Simulation summary

compound & symmetry & method & result & measured \\
\hline
ErVO4 & I41/amd & HSE06+D3 & isotropic shear modulus 58.9 GPa; isotropic Young's modulus 157 GPa; isotropic Poisson's ratio 0.332; elastic constant C11 286 GPa; elastic constant C12 56.4 GPa; elastic constant C13 95.7 GPa & C11 = 256.6 GPa (Brillouin scattering), C12 = 53 GPa (Brillouin scattering), C13 = 79 GPa (Brillouin scattering) \\
AgNbO3 & Pbcm & optB88-vdW & formation energy -2.09 eV per atom & - \\
Tl3VS4 & I-43m & B3LYP & volume 30.3 Å³ per atom & volume = 26.41 Å³/atom (diffraction) \\
covellite copper monosulfide & - & rev-vdW-DF2 & volume 17.0 Å³ per atom & volume = 17.01 Å³/atom (diffraction) \\
CuB2O4 & I-42d & revPBE & formation energy -1.74 eV per atom & - \\
KB6 & Pm-3m & DFT (LDA) & formation energy -0.02 eV per atom & - \\
Ti2Na2Sb2O & I4/mmm & r²SCAN0 & volume 20.6 Å³ per atom & volume = 20.40 Å³/atom (diffraction) \\
A15 Zr3Au & Pm-3n & optB86b-vdW & formation energy -0.38 eV per atom & - \\